Crystal & Space group & Method & Remark & B$_{0}$ [GPa] & observed \\
\hline
CuGaSSe & No. 156 & PET-OMat-S (machine-learned potential) & - & 62 & - \\
Ti$_{2}$SnGeO$_{8}$ & No. 2 & rigid-ion Morse (force field) & - & 237 & - \\
Hg$_{4}$Cd$_{4}$Se$_{4}$TeS$_{3}$ & No. 44 & Stillinger-Weber (force field) & - & 55 & - \\
TaVSe$_{8}$ & No. 89 & PET-OMat-S (machine-learned potential) & - & 48 & - \\
AgTePS & No. 9 & PET-OMAD-S (machine-learned potential) & - & 24 & - \\
yttrium oxide & No. 60 & MACE-MPA-0 (machine-learned potential) & - & 143 & Y2O3 (C-type cubic bixbyite, Ia-3): bulk modulus 147 GPa (powder, high-pressure XRD) \\
pyrite-type NiAs2 & Pa-3 & GGA-PBEsol & - & 134 & - \\
LiMgFe$_{4}$O$_{8}$ & No. 216 & MACE-MPA-0 (machine-learned potential) & not the ground state & 127 & - \\
Al2ZrO5 & Cmcm & rigid-ion Morse (force field) & - & 200 & - \\
fcc palladium & - & WC & - & 206 & bulk modulus 184 GPa (fcc) \\
Ca$_{2}$Al$_{7}$GaO$_{14}$ & No. 1 & MACE-MPA-0+D3(BJ) (machine-learned potential) & - & 111 & - \\
KTlTiF$_{6}$ & No. 156 & SevenNet-0 (machine-learned potential) & - & 24 & - \\